Ag1 Cu5 (space group P4/mmm, no. 123), -1.5% uniaxial strain parallel to [110]; PET-OMAD-S (machine-learned potential); volume: 12.2 Å³/atom
Mg2MnHgTe4 (space group P3m1); DFT-HSE06 (remark: not the ground state; without LO-TO splitting); top optical phonon: 268 cm-1
ordered Sr0.5Ca0.5O2 (space group C2, no. 5), (001)-plane biaxial strain: +1.5%; DFT-HSE06; volume: 14.3 Å³/atom
SrLa2Se2F4 (space group I4/mmm); r2SCAN+D3(BJ); lowest optical phonon at the zone centre (negative if imaginary): 68.23 cm⁻¹; mean electronic relative permittivity: 4.623; long-wavelength refractive index (mean over directions): 2.150
Bi1 La1 Ni1 (space group F-43m, no. 216), sheared by +1.2% between the [001] and [110] axes; PET-OMat-S (machine-learned potential); lowest optical phonon at the zone centre (negative if imaginary): 111.9 cm⁻¹
Ir3 Nb1 Si4 (space group R3, no. 146); DFT-PBEsol; energy of formation: -0.55 eV/atom
Al1 B1 N1 P1 (space group Pmc2_1, no. 26); DFT-HSE06; calculated smallest direct gap: 1.912 eV
Ag1 La1 Mo2 O8 (space group I-4, no. 82), (001)-plane biaxial strain: +1.5%; r2SCAN+rVV10; energy relative to the unstrained cell: 2.776 meV/atom; mean in-plane stress, positive in tension: 2.111 GPa
C1 Ca1 N2 (space group P6_3/mmc, no. 194); DFT-r2SCAN; density: 2.295 g/cm³; mean distance to the nearest neighbour: 1.536 Å; lattice constant a: 3.682 Å; lattice constant c: 9.871 Å; mean distance from the Ca site to its 6 nearest neighbours: 2.461 Å; vs expt.: C1 Ca1 N2 (hexagonal, R-3m): density = 2.29 g/cm³ (298 K)
Ni5 V1 (space group C2/m, no. 12); DFT (LDA); density of states within about 0.2 eV of the Fermi level: 1.041 states/eV per atom
Ag1 Pd1 (space group I4_1/amd, no. 141); DFT-r2SCAN; volume: 16.0 Å³/atom
Ga2 In1 Se2 Te1 (space group P3m1, no. 156), (0001)-plane biaxial strain: +1.2%; MACE-MPA-0+D3(BJ) (machine-learned potential) (remark: without LO-TO splitting); top optical phonon: 265 cm-1
F6 Ni1 Rb2 (space group Fm-3m, no. 225); TPSS; volume: 17.7 Å³/atom; vs expt.: volume = 16.83 Å³/atom (diffraction)
Bi1 Ca2 Rb2 Sb1 (space group P4mm, no. 99), -3% uniaxial strain parallel to [100]; DFT-PBEsol (remark: without LO-TO splitting); top optical phonon: 199 cm-1
S1 Se3 Ta1 W1 (space group Pm, no. 6); r2SCAN+D3(BJ); volume: 20.5 Å³/atom
Al2 Ga2 Lu1 N5 (space group R3m, no. 160); DD-r2SCANH; calculated band gap: 3.93 eV
Au2 In1 Pd2 Sb1 (space group P-4m2, no. 115); DFT-PBEsol; lowest optical phonon at the zone centre (negative if imaginary): 58.13 cm⁻¹
Al1 Pt5 (space group P-62m, no. 189); DFT-HSE06; lowest optical phonon at the zone centre (negative if imaginary): 66.74 cm⁻¹
gamma′-Ni3Al (space group Pm-3m, no. 221); DFT-HSE06; net moment: 0.30 μB/atom; vs expt.: saturation moment per atom = 0.0575 μB (L12)
Al1 As2 Ga2 N1 (space group Imm2, no. 44), +2.25% uniaxial strain parallel to [100]; DFT (LDA); lowest optical phonon at the zone centre (negative if imaginary): 65.89 cm⁻¹
M'-YTaO4 (space group P2/c); GLLB-SC; calculated smallest direct gap: 7.148 eV; vs expt.: YTaO4 (C2/c): optical gap = 5.0 eV (single crystal, absorption edge from Tauc plots of polarized transmittance)
Ba2 Ir1 O4 (space group I4/mmm, no. 139), (110)-plane biaxial strain: +1%; HSE12+SOC; density of states within about 0.2 eV of the Fermi level: 0.162 states/eV per atom; energy relative to the unstrained cell: 2.034 meV/atom; mean in-plane stress, positive in tension: 2.079 GPa
Ag1 Cu2 S4 Si1 (space group I-42m, no. 121); r2SCAN+D3(BJ); volume: 18.4 Å³/atom
BaCaPbBi (space group Pmmm); DFT-PBEsol; bulk modulus: 34 GPa